Dy4GaSbS9 (Aea2): calculated and measured properties

Volume: calculated: PBE0 21.86 Å³/atom; r²SCAN 21.94 Å³/atom; LAK 22.85 Å³/atom; PBE 22.21 Å³/atom; vdW-DF2 23.97 Å³/atom; rVV10 22.44 Å³/atom; PBEsol 21.03 Å³/atom; LDA 20.41 Å³/atom; r2SCAN0 21.78 Å³/atom; HSEsol 21.11 Å³/atom; PBE+D3 21.18 Å³/atom; revPBE+D3 20.8 Å³/atom; B3LYP 23.25 Å³/atom; HSE06 21.87 Å³/atom | measured: 21.73 Å³/atom (293 K, diffraction)
Band gap: calculated: r2SCAN+U, with Dy³⁺ and U = 5 eV, on the r2SCAN structure 2.50 eV | measured: 2.58 eV (orthorhombic)